When chalcopyrite zinc silicon arsenide (I-42d) (with the lattice vectors of ZnGeAs2) is calculated with DFT-PBEsol, the mean distance to the nearest neighbour is 2.425 Å and the mean distance from the Si site to its 4 nearest neighbours is 2.406 Å.

As measured, unstrained ZnSe (F-43m) has a band gap of 2.58 eV (298 K, direct). When zinc selenide (+3% biaxial strain parallel to (110)) is calculated with HSE03, the calculated smallest direct gap is 1.918 eV.

Experimentally, unstrained TiN (Fm-3m) has a plasma energy of 7 eV. When rock-salt TiN (Fm-3m) (+1% biaxial strain in the (110) plane, other dimensions held) is calculated with DFT-PBE, the density of states within about 0.2 eV of the Fermi level is 0.444 states/eV per atom, the mean Fermi velocity is 6.731 10⁵ m/s, the Drude plasma energy (mean over directions) is 7.468 eV, the resistivity times mean free path, ρλ (mean over directions) is 6.201 10⁻¹⁶ Ω m², the energy relative to the unstrained cell is 3.648 meV/atom and the mean in-plane stress, positive in tension is 6.455 GPa.

We ran PBEsol+D3 on CsCl-type CsBr (Pm-3m) and found that its mean electron mass is 0.29 m_e.

When trigonal ordered Hg0.5Cd0.5S (P3m1) is calculated with Stillinger-Weber (force field), the shear modulus (Hill average) is 32.37 GPa, the Young's modulus (Hill average) is 83.23 GPa, the elastic constant C11 is 110.1 GPa, the elastic constant C12 is 43.64 GPa, the elastic constant C13 is 39.90 GPa and the elastic constant C33 is 115.4 GPa.

When tetragonal ordered CdSe0.25Te0.75 (P-4m2) is calculated with DFT-PBEsol, the elastic constant C33 is 54.21 GPa, the elastic constant C44 is 20.19 GPa, the Poisson's ratio (Hill average) is 0.352, the longitudinal speed of sound in a polycrystal is 3.307 km/s, the transverse speed of sound in a polycrystal is 1.579 km/s and the elastic Debye temperature is 165.4 K.

We ran MS2 on L21 ScPd2In and found that its volume is 17.2 Å³/atom.

Experiment gives BP (zinc blende, F-43m) a highest zone-centre phonon of 794 cm⁻¹ (300 K, Raman scattering). When wurtzite boron phosphide is calculated with DFT-PBEsol (remark: without LO-TO splitting), the top optical phonon is 807 cm-1.

When tetragonal Na2Au (I4/mcm) is calculated with DFT-r2SCAN, the resistivity times mean free path, ρλ (along c) is 9.004 10⁻¹⁶ Ω m².

We ran DFT-PBE on α-zirconium (P63/mmc) (remark: without LO-TO splitting) and found that its top optical phonon is 153 cm-1.

We ran DFT-PBEsol on NbRuCo2 (P4/mmm) and found that its lowest optical phonon at the zone centre (negative if imaginary) is 162.7 cm⁻¹, its resistivity from phonons at 300 K (in the basal plane) is 17.82 μΩ cm, its resistivity from phonons at 300 K (along c) is 13.93 μΩ cm, its electron-phonon coupling constant λ is 0.510 and its electrons' mean free path at 300 K is 5.536 nm.

When tetragonal AlB2N3 (I-4m2) (-0.8% biaxial strain parallel to (001)) is calculated with revPBE, the mean electron mass is 0.44 m_e.